Hg2MgZn3Se6 (Cc)
functional: PBE
remark: doubtful: it includes the strain energy of another functional's geometry
relative energy vs. the P1 ordering with 50% heteroatomic pairs: -0.811 meV/atom

Ga5Al3N8 (Cm), +2% uniaxial strain along [001], other dimensions held
functional: PET-OMat-S (machine-learned potential)
E_strain: 4.430 meV/atom
tension-positive uniaxial stress: 6.185 GPa

cubic zirconium trialuminide
functional: PBE
remark: without LO-TO splitting
highest Γ-point phonon frequency: 319 cm^-1

Ca₂SnSb (Amm2)
functional: LAK
mean density of states in a window of roughly ±0.2 eV centred on EF: 0.529 states/eV per atom
Fermi velocity averaged over the Fermi surface: 4.961 10⁵ m/s

rutile tin dioxide, -0.75% (110) biaxial strain
functional: PET-MAD-S 1.6+D3(BJ) (machine-learned potential)
softest optical mode frequency at q = 0 (negative if unstable): 97.56 cm^-1

Sn₃SiGe₄ (P-43m)
functional: r2SCAN+SOC
V/N: 27 A^3/atom

selenium (C2/m), at p = 6 GPa
functional: r2SCAN+D3(BJ)
theoretical band-gap energy: 0.0 eV
measured: Se (hexagonal, P3121) at ambient pressure: band gap 1.74 eV (300 K)

GeScGaTe₄ (I-4m2)
functional: PET-MAD-S 1.6 (machine-learned potential)
V/N: 29 A^3/atom

Ti₂HfCN₂ (P3m1)
functional: PBE+SOC
mean density of states in a window of roughly ±0.4 eV centred on EF: 0.342 states/eV per atom

Lu₂Pb₂O₇ (C2/m)
functional: PBEsol
Debye temperature from elastic constants: 227.6 K

thortveitite-type calcium pyroarsenate
functional: r²SCAN
theoretical band-gap energy: 4.1 eV

YGaN₂ (I4₁/amd)
functional: LDA
theoretical band-gap energy: 1.5 eV

Ge₂GaSbTe₅ (R3m)
functional: r2SCAN+rVV10
heat of formation: -0.1 eV/atom

CuZnO₂ (P3m1), at p = 12 GPa
functional: PBE
mean density of states in a window of roughly ±0.2 eV centred on EF: 0.575 states/eV per atom
Fermi velocity averaged over the Fermi surface: 2.438 10⁵ m/s

CuAu-ordered InGaSb₂
functional: PET-MAD-S 1.6 (machine-learned potential)
remark: without LO-TO splitting
highest Γ-point phonon frequency: 203 cm^-1

AlYO3 (P3m1), at 2 GPa
functional: vdW-DF-cx
V/N: 12 A^3/atom
measured: AlYO3 (P63/mmc) at ambient pressure: volume 12.34 Å³/atom (diffraction)